Computed values

## InSc7N8 in C2/m, point defect C(N) (site 1 of 3), C doping level: 12.5%
DFT-PBE results
lattice parameter a: 11.18 Å
lattice parameter b: 6.435 Å
cell parameter along the c axis: 5.596 Å
average distance from the impurity site to the 6 nearest atoms: 2.289 Å
relative change in volume per atom: 1.440 %

## NbTaC(11-20) surface in P3m1, 7.8 Å slab
DFT-PBEsol results
work function: 3.56 eV

## cobalt aluminide(11-20) surface in R-3m, 6.8 Å slab
DFT (LDA) results
D(E) averaged from about 0.2 eV below to about 0.2 eV above EF: 1.106 states/eV per atom
degree of spin polarisation around EF: -42.79 %
largest local spin magnetic moment μ_spin: 0.934 μ_B

## InSb in Pmmn, (010) surface, 15.2 Å film
DFT-PBE results
D(E) averaged from about 0.2 eV below to about 0.2 eV above EF: 0.544 states/eV per atom

## cuprite (copper(I) oxide), (111) face, 7.3 Å slab
DFT-PBE results
remark: doubtful: it includes the strain energy of another functional's geometry
surface energy σ: 0.73 J/m^2

## YNbO4 in P21, neutral O vacancy (site 1 of 4), 24-atom cell
revPBE results
calculated largest gap near EF: 2.544 eV
calculated highest occupied to lowest unoccupied eigenvalue gap: 0.217 eV
measured: undoped YNbO4 (C2/c): band gap 4.4 eV (transmittance)

## SnGeS2 in Pmc21, two-dimensional structure, 1-layer-thick film
r2SCAN+rVV10 results
remark: doubtful
ionization potential (IP): 5.27 eV

## Co2HfSi(110) surface in P4/mmm, 3.9 Å slab
DFT-PBEsol results
D(E) averaged from about 0.2 eV below to about 0.2 eV above EF: 1.275 states/eV per atom

## MoGeSi in P21/m
DFT-PBE results
shortest interatomic contact: 2.476 Å

## TiGeO4(010) surface in Cmmm, 6.4 Å slab
DFT-PBEsol results
ionization potential (IP): 7.88 eV

## Lu2LaCs3S6 in C2/m
PET-OMat-S (machine-learned potential) results
Hill-averaged shear modulus GH: 23.19 GPa
isotropic Young's modulus in the Voigt–Reuss–Hill (VRH) scheme: 58.38 GPa
frequency of the highest optical mode at Γ in the computed cell: 258.4 cm^-1
energy of mixing ΔE_mix (reference states: CsLuS2 and CsLaS2, both in space group R-3m): 9.742 meV/atom
polycrystalline Poisson's ratio ν (Hill average): 0.259
aggregate compressional wave velocity VP: 3.766 km s⁻¹

## TaNaS2O in P4/mmm
DFT (LDA) results
crystal density: 5.302 g/cm^3
mean nearest-neighbour distance: 2.346 Å
average distance between O and its 2 nearest neighbours: 1.915 Å
average distance between S and its 2 nearest neighbours: 2.410 Å